Calculated properties

SG4 gives SnSc₂Mg [P4/mmm] a softest optical mode frequency at q = 0 (negative if unstable) of 142.4 cm-1.
r2SCAN predicts that L10 MnNi [P4/mmm] has a V/N of 12.0 Å³/atom. In the lab, it shows a volume of 11.89 Å³/atom (diffraction).
PBE0 predicts that LiC [Immm] has a theoretical lowest direct band-gap energy E_dir of 5.495 eV.
PBEsol predicts that Pt₅Rh [Cmmm] (+1.5% equibiaxial strain in (010)) has a mean density of states in a window of roughly ±0.2 eV centred on EF of 1.852 states/eV per atom, a strain energy of 6.246 meV/atom and a mean in-plane stress σ∥ (positive = tensile) of 4.253 GPa.
RPA@r2SCAN predicts that Al3BP3Sb [P3m1] has an enthalpy of formation of -0.26 eV/atom.
HSE06 gives CdAs2 [I4122] (-0.75% uniaxial strain along [110]) an average Poisson strain of 0.135 %.
r2SCAN predicts that Tl₃ClBr₂ [P3̄m1] (remark: without LO-TO splitting) has a highest phonon wavenumber at q = 0 (without LO–TO splitting) of 134 cm-1.
optPBE-vdW predicts that Co₄AgNb [F4̄3m] (remark: doubtful) has a magnetization M of 0.55 μ_B/atom.
PET-MAD-S 1.6 (machine-learned potential) gives Bi₃Cd₄Cs [P4/mmm] a Voigt–Reuss–Hill shear modulus of 10.19 GPa, an E_Hill of 26.37 GPa, a C11 of 45.27 GPa, a C12 of 8.58 GPa, a C13 of 15.62 GPa and a C33 of 25.87 GPa.
PET-MAD-S 1.6+D3(BJ) (machine-learned potential) gives SnCd₂O₄ [Pbam] a lattice thermal conductivity at 300 K, averaged over x, y and z of 7.538 W/(m·K) and a directionally averaged lattice thermal conductivity at 300 K without isotope scattering of 7.634 W/(m·K).
HSE06 predicts that SrAl3Si [I4mm] has a K0 of 61 GPa.
LDA gives Al₂GaP₃ [P3m1] (under 1.5 GPa) a V/N of 19.8 Å³/atom.